DFT results

We ran PET-OMAD-S+D3(BJ) (machine-learned potential) on SbNbO4 (P21/c) (started as P-1) and found that its volume is 13.1 Å³/atom. Experimentally, SbNbO4 (Pna21) has a volume of 13.47 Å³/atom (diffraction).
When AlBNAs (P-6m2) is calculated with revPBE+D3(BJ), the volume is 14.4 Å³/atom.
When TiGe2O6 (C2) (+3% uniaxial strain along [001], other dimensions held) is calculated with optB88-vdW (remark: doubtful), the hole mass (harmonic mean over directions) is 4.517 m_e.
When PbRuO3 (Pm-3m) (on the lattice of BaRuO3) is calculated with PBE, the mean distance to the nearest neighbour is 2.190 Å and the mean distance from the Pb site to its 12 nearest neighbours is 2.860 Å.
When a sheet of W3Se5S (+0.5% biaxial strain in its plane) is calculated with HSE06@PBE (remark: doubtful), the ionization energy is 5.25 eV.
We ran PBEsol on SiC3 (Imm2) (+1% uniaxial strain along [100]) and found that its lattice constant a is 2.806 Å, its lattice constant b is 9.420 Å, its lattice constant c is 4.913 Å, its density is 3.279 g/cm³, its mean distance to the nearest neighbour is 1.625 Å and its shortest distance from Si to its first shell of neighbours is 1.837 Å.
When Hf3V2CN4 (R3m) is calculated with TPSS (remark: doubtful: it includes the strain energy of another functional's geometry), the formation energy is -1.35 eV/atom.
We ran LDA on LiScF4 (R-3m) (remark: doubtful) and found that its mean electron effective mass is 7.77 m_e.
When ordered CdSe0.5Te0.5 (C2/m) is calculated with PET-MAD-S 1.6 (machine-learned potential), the volume is 25.7 Å³/atom.
When Al6N5P (Cm) is calculated with r2SCAN+D3(BJ), the computed smallest direct gap is 1.187 eV.
We ran LDA on tetragonal SrSnO3 and found that its computed band gap is 1.41 eV. In experiments on SrSnO3 (Pnma), the band gap is 3.9 eV (powder, 295 K, UV-Vis-NIR reflectance).
We ran GFN1-xTB (tight binding) on 21R-SiC and found that its energy relative to the P63mc structure is -9.05 meV/atom.
When 2H-GaAs is calculated with GFN1-xTB (tight binding), the transverse speed of sound in a polycrystal is 2.451 km/s and the elastic Debye temperature is 281.3 K. In the lab, GaAs (F-43m) shows a transverse speed of sound of 3.35 km/s (single crystal, 300 K, piezoelectrically active shear mode). In the lab, GaAs (zinc blende, F-43m) shows a Debye temperature of 348 K (from elastic constants).
When Cd6Se5Te (P3m1) is calculated with PBE (remark: doubtful: the gap is so narrow that the bands may be crossed or inverted), the computed smallest direct gap is 0.030 eV.
When RbAgO (I4/mmm) (started as I-4) is calculated with PBE, the energy relative to the I4/mmm structure is 0.00 meV/atom.
When Ce2YScO6 (P3m1) is calculated with PBEsol, the formation energy is -3.42 eV/atom.